{"compound": "Ca₂CuO₃ (dicalcium cuprate)", "space_group": "Immm", "experimental value": "ordered moment 0.09 μB (quasi one-dimensional corner-sharing Cu-O chain structure, single crystal, for Cu, zero-field muon spin relaxation)", "method": "r²SCAN+rVV10", "spin contribution to the Cu magnetic moment [μB]": 0.48}
{"compound": "BaSm2CuO5", "space_group": "Pnma", "method": "GGA-PBEsol", "remark": "4f moments left out", "spin contribution to the Cu magnetic moment [μB]": 0.53}
{"compound": "CuB2O4", "space_group": "I-42d", "method": "HSE06+D3", "spin contribution to the Cu magnetic moment [μB]": 0.76}
{"compound": "CuHg(SeO3)2", "space_group": "P21/c", "method": "HSE06 hybrid DFT", "spin contribution to the Cu magnetic moment [μB]": 0.75}
{"compound": "perovskite potassium copper fluoride", "space_group": "I4/mcm", "experimental value": "ordered moment 0.54 μB (tetragonal polytype, I4/mcm, for Cu)", "method": "vdW-DF3-opt2", "spin contribution to the Cu magnetic moment [μB]": 0.57}
{"compound": "CuAl2O4", "space_group": "Fd-3m", "method": "rVV10", "spin contribution to the Cu magnetic moment [μB]": 0.62}
{"compound": "Rb₂CuCl₄ (rubidium tetrachlorocuprate)", "space_group": "Cmce", "method": "vdW-DF-cx", "spin contribution to the Cu magnetic moment [μB]": 0.43}
{"compound": "CuV₂S₄", "space_group": "Fd-3m", "method": "DFT-LDA", "spin contribution to the Cu magnetic moment [μB]": 0.00, "spin contribution to the V magnetic moment [μB]": 0.31}
{"compound": "CuSO₄·5H₂O", "space_group": "P-1", "method": "GGA-PBE", "spin contribution to the Cu magnetic moment [μB]": 0.69}
{"compound": "monoclinic copper(II) fluoride", "experimental value": "ordered moment 0.75 μB (monoclinic distorted rutile, for Cu, neutron powder diffraction)", "method": "SCAN", "spin contribution to the Cu magnetic moment [μB]": 0.77}
{"compound": "inverse spinel copper ferrite", "space_group": "Imma", "method": "RPBE", "spin contribution to the Cu magnetic moment [μB]": 0.50, "spin contribution to the Fe magnetic moment [μB]": 3.57}
{"compound": "Ba₂CuTeO₆", "space_group": "C2/m", "method": "r²SCAN+rVV10", "spin contribution to the Cu magnetic moment [μB]": 0.65}
{"compound": "Y-123 (yttrium barium copper oxide)", "method": "r²SCAN+U", "spin contribution to the Cu magnetic moment [μB]": 0.56}
{"compound": "T′-phase neodymium cuprate", "system": "using the r2SCAN+U-optimized structure", "experimental value": "ordered moment 0.46 μB (for Cu, 80 K, neutron powder diffraction)", "method": "PBEsol with its own U and V", "remark": "4f moments left out", "spin contribution to the Cu magnetic moment [μB]": 0.65}
{"compound": "Cu3CdTi4O12", "space_group": "Im-3", "method": "HSE06+D3", "spin contribution to the Cu magnetic moment [μB]": 0.73}
{"compound": "CuCd(SeO₃)₂", "space_group": "P2₁/c", "method": "PBE0", "spin contribution to the Cu magnetic moment [μB]": 0.75}
{"compound": "BaEr2CuO5", "space_group": "Pnma", "method": "r²SCAN+D3", "remark": "4f moments left out", "spin contribution to the Cu magnetic moment [μB]": 0.63}
{"compound": "BaCuB₂O₅", "space_group": "C2", "method": "r2SCAN meta-GGA", "spin contribution to the Cu magnetic moment [μB]": 0.67}
{"compound": "CuSiO3·H2O", "space_group": "R-3", "method": "vdW-DF3-opt2", "spin contribution to the Cu magnetic moment [μB]": 0.60}
{"compound": "orthorhombic CuGeO3", "space_group": "Pmma", "method": "HSE06+D3", "spin contribution to the Cu magnetic moment [μB]": 0.76}
{"compound": "tenorite (cupric oxide)", "experimental value": "ordered moment 0.65 μB (for Cu)", "method": "HSE06+D3", "spin contribution to the Cu magnetic moment [μB]": 0.70}
{"compound": "green phase BaDy₂CuO₅", "method": "r²SCAN+U", "remark": "4f moments left out", "spin contribution to the Cu magnetic moment [μB]": 0.65}
{"compound": "chalcocyanite (copper sulfate)", "experimental value": "ordered moment 0.83 μB (for Cu, 4.2 K)", "method": "vdW-DF-cx", "spin contribution to the Cu magnetic moment [μB]": 0.56}